hexagonal FeNi3 (space group P6_3/mmc, hexagonal) by DFT (PBEsol) → density of states within about 0.2 eV of the Fermi level 0.808 states/eV per atom, spin polarisation near the Fermi level -60.08 %, largest spin moment on one atom 2.768 μB, magnetocrystalline anisotropy (positive for an easy axis) 0.038 meV/atom, magnetocrystalline anisotropy per volume (positive for an easy axis) 0.569 MJ/m³, orbital moment of the most magnetic element 0.053 μB [expt.: Fe0.25Ni0.75 (Pm-3m): ordered moment = 3.1 μB (single crystal, for Fe, 300 K, atomically ordered, neutron scattering); FeNi3 (Pm-3m): magnetic anisotropy constant = -0.0025 MJ/m³ (slowly cooled, ordered)]
IrAgCuAl5 (space group P3m1) by OFR2 → density of states within about 0.2 eV of the Fermi level 0.327 states/eV per atom
RuIrCo4 (space group C2/m) by DFT-LDA → density of states within about 0.2 eV of the Fermi level 1.605 states/eV per atom, spin polarisation near the Fermi level -41.92 %, largest spin moment on one atom 1.738 μB
rhombohedral MoTe2F (space group R-3m, rhombohedral) by MS-B86bl → density of states within about 0.2 eV of the Fermi level 0.577 states/eV per atom, mean Fermi velocity 3.844 10⁵ m/s
tetragonal PtCoLaSi2 (space group P4/nmm, tetragonal), on the lattice of LaIrPtSi2 by DFT-LDA → density of states within about 0.2 eV of the Fermi level 0.611 states/eV per atom, spin polarisation near the Fermi level 8.02 %, largest spin moment on one atom 0.461 μB
L10 FePt (space group P4/mmm), +4.5% shear strain between [110] and [001] by DFT (PBEsol) → density of states within about 0.2 eV of the Fermi level 0.642 states/eV per atom, mean Fermi velocity 5.052 10⁵ m/s, spin polarisation near the Fermi level -35.66 %, largest spin moment on one atom 2.819 μB, energy relative to the unstrained cell 10.88 meV/atom, shear stress 5.825 GPa [expt.: FePt (P4/mmm): ordered moment = 2.8 μB (for Fe, by neutron diffraction, on a bulk sample)]
tetragonal Cu2Y2Li (space group P4/mbm, tetragonal) by HSE06 hybrid DFT (remark: doubtful) → density of states within about 0.2 eV of the Fermi level 0.745 states/eV per atom
tetragonal AlZn4Ag5 (space group P4/mmm, tetragonal) by HSE06 hybrid DFT → density of states within about 0.2 eV of the Fermi level 0.209 states/eV per atom
cubic Ni4RhTa (space group F-43m, cubic), +2% biaxial strain in the (111) plane, other dimensions held by HSE06 hybrid DFT → density of states within about 0.2 eV of the Fermi level 0.639 states/eV per atom, energy relative to the unstrained cell 16.45 meV/atom, mean in-plane stress, positive in tension 10.48 GPa
monoclinic AlIn3N3Sb (space group Pm, monoclinic) by HSE06 hybrid DFT → density of states within about 0.2 eV of the Fermi level 0.120 states/eV per atom
cubic GaS (space group Fm-3m, cubic) by r2SCAN+D4 → density of states within about 0.2 eV of the Fermi level 0.400 states/eV per atom, mean Fermi velocity 8.787 10⁵ m/s
rhombohedral RuMo (space group R-3m, rhombohedral), on the lattice of MoAg by rSCAN → density of states within about 0.2 eV of the Fermi level 1.198 states/eV per atom, mean Fermi velocity 4.584 10⁵ m/s